DFT results

## tetragonal CdAg2SiS4 (I-42m), (100) face, thickness t = 13.8 Å
GGA-PBEsol results
computed band gap: 0.87 eV
measured: bulk CdAg2SiS4 (Pmn21): band gap 2.56 eV (powder, diffuse reflectance)

## tetragonal Ag2Pd9Nb (P4/mmm), point defect Au_Pd (site 1 of 4), 1 of 18 replaced
GGA-PBEsol results
substitution energy: 0.37 eV

## Mg3RhPt2 (P-3m1), Ca substituting for Mg (next to 4 Pt and 4 Rh), 1 in 24
r2SCAN+SOC results
remark: doubtful: it includes the strain energy of another functional's geometry
substitution energy: 0.91 eV

## hexagonal RuZr6Se2 (P-62m)
PBEsol+DMFT results
largest lasting moment of a d shell in the paramagnet: 0.070 μB
largest instantaneous moment of a d shell: 1.515 μB
mass enhancement of the quasiparticles: 1.011

## orthorhombic Ag5Pt2Ni (Cmmm)
GGA-PBEsol results
energy of formation: 0.09 eV/atom

## orthorhombic Mo6NbTa5 (Immm), (001) face, thickness t = 13.5 Å
HSE12s results
remark: doubtful: it includes the strain energy of another functional's geometry
surface energy: 3.07 J/m2

## monoclinic Hg3S2Te (Cc)
GGA-PBEsol results
shear modulus (Hill average): 14.48 GPa
Young's modulus (Hill average): 39.79 GPa
Poisson's ratio (Hill average): 0.374
longitudinal speed of sound in a polycrystal: 3.043 km/s
transverse speed of sound in a polycrystal: 1.365 km/s
elastic Debye temperature: 150.5 K

## trigonal Ta2FeBa3O9 (P-3m1), neutral point defect V_Ba (site 1 of 2), 30-atom host supercell
HSE results
net spin moment of the cell: 10 μB
largest spin moment on one atom: 4.153 μB

## trigonal Cu2Pt7 (P-31m), neutral point defect V_Pt (next to 6 Cu and 6 Pt), 27-atom host supercell
r2SCAN+SOC results
density of states within about 0.4 eV of the Fermi level: 0.983 states/eV per atom

## rhombohedral Sn4CuNi2 (R-3m), (10-11) face, thickness t = 7.1 Å
HISS results
work function: 4.50 eV

## orthorhombic PtCa2P (Amm2), (010) face, thickness t = 6.4 Å
HSE results
computed band gap: 0.00 eV

## hexagonal SnZr4C2Sb (P-6m2), neutral point defect V_Zr (site 2 of 2), 32-atom host supercell
HSE results
density of states within about 0.4 eV of the Fermi level: 0.355 states/eV per atom